Simulation summary

Task: estimate the r2SCAN+rVV10 result for the barium tin sulfide BaSnS2 in P21/c, No. 14.
Answer: mean atomic volume 28 Å³ per atom
As measured, it has a volume of 28.57 Å³/atom (diffraction).

Q: What does r2SCAN give for Fe2Ba4Po2O11 in Cm, No. 8?
A: The maximum local magnetic moment is 3.52 μB, the magnetization is 0.00 T and the FM stabilisation energy against the most favourable competing order is -16 meV per magnetic atom.